Computed values

The (10$\bar{1}$0) face of rhombohedral Ba$_{2}$Pt$_{2}$Al (R$\bar{3}$m) (3.8 Å thick film) was studied in HSE06, where its theoretical band gap equals 0.0 eV.
orthorhombic HfCu$_{3}$ (Pmmn) was studied in SOGGA, where its theoretical band gap equals 0.0 eV.
The (11$\bar{2}$0) face of hexagonal Co$_{3}$Ag (P$\bar{6}$m2) (7.7 Å thick film) was studied in HSE06, where its theoretical band gap equals 0.0 eV.
Within HSE06, MnAu8Cu2 (C2/m) is found to have a theoretical band gap of 0.0 eV.
tetragonal AgCl (P4$_{2}$/mnm) was studied in OFR2, where its theoretical band gap equals 1.2 eV. Experimentally, AgCl (Fm-3m) has a band gap of 3.25 eV.
Within HSE06, PtBiSb (P213) is found to have a theoretical band gap of 0.0 eV.
Within HSE06, monoclinic Ba$_{2}$GeO$_{2}$Te$_{2}$ (P2$_{1}$/m) is found to have a theoretical band gap of 1.5 eV.
cubic Al$_{4}$PN$_{3}$ (Pm$\bar{3}$m) was studied in GW (G₀W₀@r²SCAN), where its theoretical band gap equals 1.9 eV.